WMoRh$_{2}$ (P4/mmm) / SOGGA / Debye temperature derived from elastic moduli 478.6 K
CsSeO$_{4}$ (P$\bar{1}$) / HISS / Debye temperature derived from elastic moduli 151.3 K
SnSi$_{4}$C$_{5}$ (Imm2) / PET-OMat-S (machine-learned potential) / Debye temperature derived from elastic moduli 874.8 K
CsScTe$_{2}$ (R$\bar{3}$m) / DFT-PBEsol / Debye temperature derived from elastic moduli 192.8 K
Ru$_{2}$Ge (Immm) / PET-MAD-S 1.6 (machine-learned potential) / Debye temperature derived from elastic moduli 371.4 K
LaPt$_{2}$Si (R$\bar{3}$m) / DFT-PBEsol / Debye temperature derived from elastic moduli 215.0 K [experiment: LaPt2Si (Cmcm): Debye temperature = 225 K (polycrystal, calorimetric, low-temperature specific heat)]
YScGaN$_{3}$ (P3m1) / DFT-PBEsol / Debye temperature derived from elastic moduli 545.6 K
KGe$_{2}$H$_{3}$O$_{5}$ (P1) / DFT-HSE06 / Debye temperature derived from elastic moduli 305.2 K